Simulation summary

At the r2SCAN level, the (10-11) surface of ilmenite-type ZnGeO3 (space group R-3) (ending in O over Ge) shows a height of occupied surface states above the valence-band maximum (VBM) of 0.25 eV, an empty surface state depth below E_C of 0.11 eV and a directionally averaged tensile surface stress of 1.1 N/m. According to r2SCAN with HSE06 band edges, Ho on Ag's site in Ag2BeGeSe4 (space group I-4) (site 2c at 0 0.5 0.25) (remark: further charges may be stable; 4f levels left out) has a (+2/+1) thermodynamic transition level above the valence band edge of 1.03 eV, a (+2/+1) thermodynamic transition level below the conduction band edge of 0.66 eV, a (+1/0) thermodynamic transition level above the valence band edge of 1.13 eV and a donor ionization energy (+1/0) of 0.56 eV. At the HSE06 level, Zn on Te's site in Mg3ZnTe4 (space group P-43m) (remark: further charges may be stable) shows a (+2/+1) thermodynamic transition level above the valence band edge of 1.43 eV, a (+2/+1) thermodynamic transition level below the conduction band edge of 1.39 eV, a (+1/0) thermodynamic transition level above the valence band edge of 1.53 eV, a donor ionization energy (+1/0) of 1.30 eV, an acceptor ionization energy (0/-1) of 2.37 eV and a (0/-1) thermodynamic transition level below the conduction band edge of 0.45 eV. At the r2SCAN with HSE06 band edges level, Ho substituting for Cd in K2CdO2 (space group Pbcn, #60) (remark: 4f levels left out) shows a (+1/0) thermodynamic transition level above the valence band edge of 2.67 eV and a donor ionization energy (+1/0) of 0.06 eV. At the r2SCAN level, Cu2V2O7 (space group Fdd2, #43) shows an energy above hull (E_hull) of 8 meV per atom, a cohesive energy (E_coh) of 5.25 eV atom⁻¹ and a density of 4.03 g/cm3. When it is measured, the density is 3.969 g/cm³ (α, single crystal, measured density). According to r2SCAN+U, a randomly substituted solid solution of Ni0.75Cu0.25WO4 (space group P2/c, #13) has an average magnitude of the local Cu spin moment (atomic spheres) of 0.70 Bohr magnetons and an average magnitude of the local Ni spin moment (atomic spheres) of 1.70 Bohr magnetons. According to r2SCAN, NbO2 (space group P21/c, #14) has an average volume per atom of 11.7 Å³ per atom. Experimentally, NbO2 (I41/a) has a volume of 11.71 Å³/atom (diffraction). At the r2SCAN level, the (100) surface of YB6 (space group Pm-3m, #221) (outermost layer half a plane of Y, subsurface B) shows a directionally averaged tensile surface stress of 1.0 N/m.